{"formula": "NiNb3S6", "sg": "P6322", "xc": "r2SCAN", "largest atomic moment [μB]": 1.22, "magnetisation [T]": 0.00, "size of the spin polarisation at Fermi level [%]": 0.00, "lead of parallel spins over the best other order [meV per magnetic atom]": -14}
{"formula": "Gd3 Rh2 Tl3", "sg": "P-62m, #189", "xc": "r2SCAN", "remark": "the magnetic order is undecided", "largest atomic moment [μB]": 7.09, "magnetisation [T]": 0.45, "size of the spin polarisation at Fermi level [%]": 5, "lead of parallel spins over the best other order [meV per magnetic atom]": -3}
{"formula": "Ag8FeSb7S8", "sg": "Cm", "xc": "r2SCAN+rVV10", "remark": "the magnetic order is undecided", "largest atomic moment [μB]": 2.84, "magnetisation [T]": 0.06, "lead of parallel spins over the best other order [meV per magnetic atom]": -1}
{"formula": "C15 GdRh2", "xc": "r2SCAN", "largest atomic moment [μB]": 7.13, "magnetisation [T]": 1.54, "size of the spin polarisation at Fermi level [%]": 5, "lead of parallel spins over the best other order [meV per magnetic atom]": 17, "lab value": "saturation moment per atom = 2.27 μB (cubic Laves)"}
{"formula": "Al7 Mg5 O16", "sg": "P2/m, #10", "xc": "r2SCAN", "remark": "the magnetic order is undecided", "largest atomic moment [μB]": 0.14, "magnetisation [T]": 0.04, "size of the spin polarisation at Fermi level [%]": 99}
{"formula": "CsO2", "sg": "C2/m", "xc": "r2SCAN", "remark": "the magnetic order is undecided", "largest atomic moment [μB]": 0.32, "magnetisation [T]": 0.17}
{"formula": "Cu2 Li3 O4", "sg": "C2/m, #12", "xc": "r2SCAN", "remark": "the magnetic order is undecided", "largest atomic moment [μB]": 0.36, "magnetisation [T]": 0.13, "size of the spin polarisation at Fermi level [%]": 100, "lead of parallel spins over the best other order [meV per magnetic atom]": 1}
{"formula": "perovskite HoCrO3", "xc": "r2SCAN+U", "remark": "4f moments left out", "largest atomic moment [μB]": 2.37, "magnetisation [T]": 0.00, "lead of parallel spins over the best other order [meV per magnetic atom]": -23, "lab value": "ordered moment = 7 μB (for Ho, 4.2 K, antiferromagnetic component only)"}
{"formula": "ZrAu2", "sg": "I4/mmm", "xc": "r2SCAN", "remark": "the magnetic order is undecided", "largest atomic moment [μB]": 0.18, "magnetisation [T]": 0.06, "size of the spin polarisation at Fermi level [%]": 37, "lead of parallel spins over the best other order [meV per magnetic atom]": -1}
{"formula": "Ag3 O12 V4", "sg": "P2/c, #13", "xc": "r2SCAN+U", "remark": "the magnetic order is undecided", "largest atomic moment [μB]": 0.45, "magnetisation [T]": 0.04, "lead of parallel spins over the best other order [meV per magnetic atom]": -1}
{"formula": "Al2 Hf3 N1", "sg": "P4_132, #213", "xc": "r2SCAN", "largest atomic moment [μB]": 0.05, "magnetisation [T]": 0.05, "size of the spin polarisation at Fermi level [%]": 42}
{"formula": "Lu8 O32 Ti1 Y7", "sg": "P1, #1", "xc": "r2SCAN", "largest atomic moment [μB]": 0.45, "magnetisation [T]": 0.00, "lead of parallel spins over the best other order [meV per magnetic atom]": -1}
{"formula": "Mn1 O6 Si2 Zn1", "sg": "C2/c, #15", "xc": "r2SCAN+rVV10", "largest atomic moment [μB]": 4.19, "magnetisation [T]": 0.00, "lead of parallel spins over the best other order [meV per magnetic atom]": -2}
{"formula": "Cu3 O12 V4", "sg": "Im-3, #204", "xc": "r2SCAN", "largest atomic moment [μB]": 0.47, "magnetisation [T]": 0.06, "size of the spin polarisation at Fermi level [%]": 100}
{"formula": "Cu1 Ni9 O10", "sg": "P-1, #2", "xc": "r2SCAN+U", "remark": "the magnetic order is undecided", "largest atomic moment [μB]": 1.66, "magnetisation [T]": 0.06}
{"formula": "Cr1 Ge6 Mn6", "sg": "P6/mmm, #191", "xc": "r2SCAN", "largest atomic moment [μB]": 3.68, "magnetisation [T]": 0.63, "size of the spin polarisation at Fermi level [%]": 36, "lead of parallel spins over the best other order [meV per magnetic atom]": -38}
{"formula": "Cu2 Mn1 Sn1 Te4", "sg": "I-42m, #121", "xc": "r2SCAN+rVV10", "largest atomic moment [μB]": 4.31, "magnetisation [T]": 0.00, "lead of parallel spins over the best other order [meV per magnetic atom]": -16}
{"formula": "Pd1 Ti5", "sg": "P4/mmm, #123", "xc": "r2SCAN+rVV10", "largest atomic moment [μB]": 1.06, "magnetisation [T]": 0.00, "size of the spin polarisation at Fermi level [%]": 0.00, "lead of parallel spins over the best other order [meV per magnetic atom]": -53}
{"formula": "Bi1 Mn1 Zn1", "sg": "P2_1/m, #11", "xc": "r2SCAN", "remark": "the magnetic order is undecided", "largest atomic moment [μB]": 3.81, "magnetisation [T]": 0.00, "size of the spin polarisation at Fermi level [%]": 0.00, "lead of parallel spins over the best other order [meV per magnetic atom]": -3}
{"formula": "Cu7 La8 O24 Y1", "sg": "Pm-3m, #221", "xc": "r2SCAN+U", "largest atomic moment [μB]": 0.78, "magnetisation [T]": 0.04, "size of the spin polarisation at Fermi level [%]": 21}
{"formula": "Ti6ZnSn", "sg": "P-6m2", "xc": "r2SCAN", "largest atomic moment [μB]": 0.39, "magnetisation [T]": 0.01, "size of the spin polarisation at Fermi level [%]": 4}
{"formula": "Ni1 Si1 V1", "sg": "Pnma, #62", "xc": "r2SCAN", "largest atomic moment [μB]": 1.33, "magnetisation [T]": 0.00, "size of the spin polarisation at Fermi level [%]": 0.00, "lead of parallel spins over the best other order [meV per magnetic atom]": -40}
{"formula": "Pr5 Si4", "sg": "P4_12_12, #92", "xc": "r2SCAN", "remark": "4f moments left out", "largest atomic moment [μB]": 0.25, "magnetisation [T]": 0.09, "size of the spin polarisation at Fermi level [%]": 21}
{"formula": "Ba1 Cr1 O6 Te1", "sg": "C2, #5", "xc": "r2SCAN", "largest atomic moment [μB]": 1.64, "magnetisation [T]": 0.00, "lead of parallel spins over the best other order [meV per magnetic atom]": -4}
{"formula": "L10 TiAl", "xc": "r2SCAN", "remark": "the magnetic order is undecided", "largest atomic moment [μB]": 0.36, "magnetisation [T]": 0.00, "size of the spin polarisation at Fermi level [%]": 0.00, "lead of parallel spins over the best other order [meV per magnetic atom]": -1.1}
{"formula": "Cr3 V5", "sg": "P4/mmm, #123", "xc": "r2SCAN", "largest atomic moment [μB]": 1.25, "magnetisation [T]": 0.13, "size of the spin polarisation at Fermi level [%]": 40}
{"formula": "Hf1 O6 V2", "sg": "Pbcn, #60", "xc": "r2SCAN+U", "largest atomic moment [μB]": 0.78, "magnetisation [T]": 0.25, "lead of parallel spins over the best other order [meV per magnetic atom]": 1}
{"formula": "Ag1 B26 N27", "sg": "Cm, #8", "xc": "r2SCAN+rVV10", "largest atomic moment [μB]": 0.28, "magnetisation [T]": 0.00, "lead of parallel spins over the best other order [meV per magnetic atom]": -64}
{"formula": "Ag1 O32 Zr15", "sg": "P1, #1", "xc": "r2SCAN", "largest atomic moment [μB]": 0.28, "magnetisation [T]": 0.00, "lead of parallel spins over the best other order [meV per magnetic atom]": -2}
{"formula": "Co1 Ni1", "sg": "Pmma, #51", "xc": "r2SCAN", "largest atomic moment [μB]": 2.04, "magnetisation [T]": 1.45, "size of the spin polarisation at Fermi level [%]": 52, "lead of parallel spins over the best other order [meV per magnetic atom]": 102, "lab value": "Co0.5Ni0.5 (alloy, fcc, Fm-3m): saturation moment per atom = 1.173 μB (298 K); Co1 Ni1 (alloy, Fm-3m): ordered moment = 1.8 μB (for Co, neutron diffuse scattering)"}
{"formula": "Al1 Cu1 Fe1", "sg": "P4/nmm, #129", "xc": "r2SCAN", "largest atomic moment [μB]": 2.48, "magnetisation [T]": 0.73, "size of the spin polarisation at Fermi level [%]": 33, "lead of parallel spins over the best other order [meV per magnetic atom]": 9}
{"formula": "Cr1 O6 Ta1 Ti1", "sg": "P4_2nm, #102", "xc": "r2SCAN+U", "largest atomic moment [μB]": 2.43, "magnetisation [T]": 0.00, "lead of parallel spins over the best other order [meV per magnetic atom]": -3}